Simulation summary

- Cu3Ti2Nb2O12 in C2/m: HSE06 hybrid DFT calculated E_gap 3.01 eV
- Fr₂I₆InO₁₈ in R3̄, rhombohedral: HSE06 hybrid DFT calculated E_gap 0.00 eV
- CrInMgO₄ in P4₁22, tetragonal: r2SCAN+U calculated E_gap 2.95 eV
- Cs2Am3O6 in C2/m: HSE06 hybrid DFT calculated E_gap 0.10 eV
- MoN₄Zn₃ in Pmn2₁, orthorhombic: HSE06 hybrid DFT calculated E_gap 3.29 eV
- ordered Rb₀.₃₇₅K₀.₅Li₀.₁₂₅Cl in C2/m, monoclinic: HSE06 hybrid DFT calculated E_gap 6.28 eV
- Rb2SmYSe4 in P2/m: r2SCAN+rVV10 (remark: 4f levels left out) calculated E_gap 2.22 eV
- Tl₂(C₂H₂O₄)(C₂O₄) in P2₁/c, monoclinic: HSE06 hybrid DFT calculated E_gap 4.11 eV
- C₁₆H₃₂CoN₂O₁₆P₄ in P1̄, triclinic: HSE06 hybrid DFT calculated E_gap 4.91 eV
- NaLiZrSe3 in P21/m: r2SCAN meta-GGA calculated E_gap 1.45 eV
- As₂Bi₄Se₃ in P3̄m1, trigonal: GW (G0W0 from r2SCAN) calculated E_gap 0.60 eV
- double perovskite CoLa₂O₆Ru: HSE06 hybrid DFT calculated E_gap 1.86 eV
- FeMnO₁₂V₄ in C2, monoclinic: r2SCAN+U calculated E_gap 1.27 eV
- Br₁₀CoEr₆ in P1̄, triclinic: HSE06 hybrid DFT (remark: 4f levels left out) calculated E_gap 0.64 eV
- tetragonal LaNbO₄: HSE06 hybrid DFT calculated E_gap 5.78 eV; vs experiment: LaNbO4 (C2/c): optical gap 4.35 eV (from a fit that allows for excitons, at an unstated temperature, by diffuse reflectance, on a powder)
- AgBr₅Tc in C2/c, monoclinic: HSE06 hybrid DFT calculated E_gap 1.48 eV
- Cl₂FrHg in I4mm, tetragonal: HSE06 hybrid DFT calculated E_gap 0.90 eV
- Rb2Cu2US4 in C2/m: HSE06 hybrid DFT calculated E_gap 2.16 eV
- alpha-CaCl₂·4H₂O: HSE06 hybrid DFT calculated E_gap 6.79 eV
- InS₆ScY₂ in R3, rhombohedral: HSE06 hybrid DFT calculated E_gap 2.64 eV
- Ca2(CO3)F2 in Pbcn: GW (G0W0 from r2SCAN) calculated E_gap 9.38 eV
- AmFrSe₃Zn in Cmcm, orthorhombic: r2SCAN+rVV10 calculated E_gap 0.00 eV
- alpha-OPb: HSE06 hybrid DFT calculated E_gap 1.89 eV; vs experiment: band gap 1.92 eV (α-OPb litharge, tetragonal)
- AsNi₂Sc₆ in Immm, orthorhombic: r2SCAN meta-GGA calculated E_gap 0.00 eV